First-principles data

DFT (LDA) run on GeSb2Se2Te2 (R3m) finished: calculated gap between the highest occupied and lowest unoccupied levels = 0.059 eV
DFT-PBEsol run on gray antimony (Sb), (0001) facet, d_slab = 3.7 Å finished: CBM depth below vacuum = 4.21 eV
HSE06@PBE run on wurtzite CdTe (10-10) (No. 186), d_slab = 4.0 Å finished: calculated direct gap Eg,dir = 2.480 eV; vs measured: CdTe (P63mc): band gap 1.47 eV (film, UV-Vis absorption)
DFT-PBEsol run on rhombohedral Fe3Co3Si2 (No. 160), arsenic dopant on a silicon site (next to 5 Co and 3 Fe), 12.5% As doping finished: total magnetic moment per cell = 42.34 μ_B, maximum atom-resolved spin moment = 2.703 μ_B
DFT-PBEsol run on tetragonal TaVRu2 (110) (No. 123), d_slab = 10.3 Å finished: E_vac − EF = 4.73 eV
PBE+D3(BJ) run on monoclinic Hg5SeTe4 (010) (No. 8), d_slab = 4.6 Å finished: CBM depth below vacuum = 3.32 eV
optB86b-vdW run on LaOI (P4/nmm), sheet, 2 layers finished: hole effective mass (harmonic mean over directions) = 0.582 m0
DFT-PBEsol run on tetragonal LiAlO2 (001) (No. 92), d_slab = 7.8 Å finished: E_surf = 1.74 J m⁻²
PBEsol+D3 run on monoclinic Ga3AsP2 (No. 9) finished: atomic volume = 21.0 Å³ per atom
DFT-PBEsol run on orthorhombic LiMnVO4 (No. 63), nitrogen dopant on an oxygen site (4-fold site), 4.17% N doping (remark: not the ground state) finished: total magnetic moment per cell = 29 μ_B, maximum atom-resolved spin moment = 3.789 μ_B
MACE-MPA-0 (machine-learned potential) run on orthorhombic Ti2NiSn (100) (No. 40), d_slab = 6.8 Å finished: E_surf = 1.29 J m⁻²
PBE+D3(BJ) run on WMoSe4 (Cc) finished: calculated VBM–CBM gap = 0.83 eV; vs measured: Mo0.5W0.5Se2 (monolayer, P63/mmc): optical gap 1.57 eV (monolayer, 300 K, photoluminescence)
rev-vdW-DF2 run on 2H-WSSe, neutral selenium-site vacancy, 24-atom supercell, referenced to the pure elements finished: energy of formation = 2.86 eV
DFT (LDA) run on triclinic Hf2NbWO8 (No. 1) (remark: doubtful: the average over energy may be far from the value at the Fermi level itself, and can even change the other way) finished: density of states within about 0.4 eV of the Fermi energy = 0.373 states/eV per atom
DFT-PBE run on rhombohedral Co2PtNi2 (11-20) (No. 160), d_slab = 3.9 Å finished: density of states within about 0.2 eV of the Fermi energy = 1.366 states/eV per atom, spin polarisation near the Fermi level = -70.11 %, maximum atom-resolved spin moment = 1.986 μ_B
DFT-PBE run on trigonal Fe2Ni (10-10) (No. 164), d_slab = 10.5 Å finished: density of states within about 0.2 eV of the Fermi energy = 1.066 states/eV per atom, spin polarisation near the Fermi level = -62.08 %, maximum atom-resolved spin moment = 2.819 μ_B
DFT-PBEsol run on BaNi2PAs (I4mm), (100) surface, 5.9 Å film finished: E_surf = 0.96 J m⁻²
DFT-PBEsol run on cubic diamond (C), (111) facet, slab thickness 6.2 Å, H-passivated finished: surface energy referenced to the bulk and molecular H2 = -0.919 J m⁻²
DFT-PBE run on In2AlP2Sb (Imm2), (100) surface, 10.5 Å film finished: E_surf = 0.49 J m⁻²
DFT-PBEsol run on rhombohedral SnGe (11-20) (No. 166), slab thickness 6.5 Å, H-passivated finished: film thickness t between the outermost non-hydrogen atom centers = 4.543 angstrom, minimum pair distance r_min (H atoms omitted) = 2.469 angstrom
DFT-PBE run on rhombohedral Fe2Ni3 (No. 166), manganese dopant on a nickel site (next to 12 Ni), 4.76% Mn doping finished: density of states within about 0.4 eV of the Fermi energy = 1.179 states/eV per atom, spin polarisation near the Fermi level = -44.99 %, total magnetic moment per cell = 51.37 μ_B, maximum atom-resolved spin moment = 3.223 μ_B
DFT (LDA) run on NiB (Cmcm), (001) surface, 10.4 Å film finished: density of states within about 0.2 eV of the Fermi energy = 0.279 states/eV per atom
DFT-PBEsol run on Sr2HfTiO6 (I4/m), neutral Sr vacancy, 30-atom cell, from the pure elements finished: energy of formation = 8.92 eV
vdW-DF-C09 run on cubic Ti2C, neutral carbon self-interstitial, in the carbon-rich limit, using a cell of 24 atoms (remark: doubtful: it includes the strain energy of another functional's geometry) finished: energy of formation = -2.20 eV
vdW-DF-C09 run on brannerite-type CdV2O6 (010), d_slab = 7.1 Å finished: E_vac − E_VBM = 7.02 eV
DFT (LDA) run on trigonal Ca2SbCl (11-20) (No. 156), d_slab = 9.2 Å finished: CBM depth below vacuum = 3.05 eV
DFT-PBEsol run on orthorhombic Fe5Co (010) (No. 65), d_slab = 17.9 Å finished: E_surf = 2.85 J m⁻²
HSEsol run on WMoS2Te2 (P-6m2), neutral S vacancy, 24-atom cell (remark: doubtful: the step to a band edge, which was taken from another method's bands, may not hold here) finished: calculated gap between the highest occupied and lowest unoccupied levels = 0.000 eV
PBE+D3(BJ) run on monoclinic BiSbTe3 (No. 12), neutral tellurium-site vacancy (next to 6 Sb), 30-atom supercell, referenced to the pure elements finished: energy of formation = 1.99 eV
r²SCAN+D3(BJ)-ATM run on VO2(B) (C2/m), (001) surface, 12.3 Å film (remark: doubtful: it includes the strain energy of another functional's geometry) finished: E_surf = 0.77 J m⁻²
DFT (LDA) run on monoclinic SiGe (010) (No. 8), slab thickness 4.0 Å, H-passivated finished: calculated direct gap Eg,dir = 2.049 eV
DFT-PBEsol run on orthorhombic Si3GeSn2 (100) (No. 44), slab thickness 4.1 Å, H-passivated finished: CBM depth below vacuum = 3.49 eV